Computed values

monoclinic Mg6Ga3Si2Ge in C2 (-2.4% biaxial strain in the (001) plane) was studied in PET-OMAD-S (machine-learned potential), where its strain energy equals 8.825 meV atom⁻¹ and its average in-plane stress (tensile positive) equals -3.207 GPa. Within r2SCAN, ScZn3 in P63/mmc is found to have a density ρ of 6.229 g/cm3, a mean nearest-neighbour distance of 2.718 Å, a lattice parameter a of 5.856 Å, a c of 4.328 Å and an average of the 12 shortest interatomic distances from the Sc site of 2.867 Å. ScTiInAl in I4/mmm (on the lattice of ZrScInAl) was studied in LDA, where its N(E) within ~0.2 eV of EF equals 1.149 states/eV per atom, its spin polarisation near the Fermi level equals -2.45 % and its maximum site-projected spin moment equals 0.414 Bohr magnetons. Within r2SCAN, zincblende gallium bismuthide is found to have a volume of 32.1 Å³ per atom. Within PBEsol, rhombohedral Ga8PAs5Sb2 in R3m is found to have a bulk modulus B0 of 64 GPa. Within BLYP, rocksalt magnesium oxide is found to have a volume of 9.7 Å³ per atom. As measured, it has a volume of 9.33 Å³/atom (298 K, diffraction). Within TPSS, rhombohedral magnesium metasilicate in R3c is found to have a volume of 8.5 Å³ per atom. Measurements on MgSiO3 (Pbca) find a volume of 10.39 Å³/atom (diffraction). orthorhombic CdSn3O4 in Amm2 (+2% biaxial strain in the (001) plane) was studied in HSE06+D3(BJ), where its volume equals 16.7 Å³ per atom. fergusonite lanthanum niobate in C2/c (-2.4% biaxial strain in the (001) plane) was studied in HLE17, where its computed lowest direct bandgap equals 3.208 eV. Experimentally, LaNbO4 (C2/c) has an optical gap of 4.35 eV (from a fit that allows for excitons, at an unstated temperature, by diffuse reflectance, on a powder). rhombohedral MgSiS3 in R-3 was studied in PBEsol+D3(BJ), where its computed E_gap equals 1.49 eV. Within r2SCAN, fcc copper (+0.5% biaxial strain in the (110) plane) is found to have a bulk resistivity at room temperature of 1.7 uOhm cm. Experimentally, unstrained Cu (Fm-3m) has a resistivity of 1.673 μΩ cm (DC). orthorhombic potassium metatitanate in Imm2 was studied in TM, where its computed lowest direct bandgap equals 3.421 eV. Within HSE06, monoclinic silicon carbide in C2/m (-3.6% uniaxial strain along [100]) is found to have a volume of 10.4 Å³ per atom. Experiment gives unstrained SiC (R3m) a volume of 10.36 Å³/atom (diffraction). Within r2SCAN, tetragonal Al5P3As2 in I-4m2 is found to have a volume of 21.5 Å³ per atom. BaMgOPo in P63mc was studied in HSE06, where its computed E_gap equals 2.58 eV. monoclinic Co2Fe3 in C2/m was studied in N12, where its net magnetization equals 2.17 μ_B/atom.